DFT results

Al4P3Sb (R3m), +1.2% uniaxial strain along [0001]; SOGGA; volume 22 Å³/atom
Bi4Te3S3 (Pmn21), +0.75% shear strain between [010] and [100]; DD-r2SCANH; theoretical band gap 1.2 eV [lab value: unstrained Bi2Te1.5S1.5 (alloy, R-3m): band gap 0.2 eV (ARPES at 10-80 K)]
tetragonal Al2ScSn (P4/mmm); r2SCAN; resistivity from phonons at 300 K (in the basal plane) 13.44 μΩ cm; resistivity from phonons at 300 K (along c) 11.71 μΩ cm; electron-phonon coupling constant λ 0.528; electrons' mean free path at 300 K 8.185 nm
orthorhombic RhCu (Amm2); r2SCAN; formation energy 0.1 eV/atom
MgTaRu2 (Fm-3m); r2SCAN; elastic constant C44 94.30 GPa; Poisson's ratio (Hill average) 0.303; longitudinal speed of sound in a polycrystal 5.542 km/s; transverse speed of sound in a polycrystal 2.944 km/s; elastic Debye temperature 396.5 K
tetragonal CuPt4 (I4/m), -0.8% biaxial strain in the (001) plane; HSE06; volume 15 Å³/atom
cubic Ca3AlO (Pm-3m), +0.5% uniaxial strain along [110]; r2SCAN; density of states within about 0.2 eV of the Fermi level 0.636 states/eV per atom
hexagonal perovskite Ba5Ta4O15, +3% biaxial strain in the (0001) plane, other dimensions held; HSEsol; theoretical smallest direct gap 4.369 eV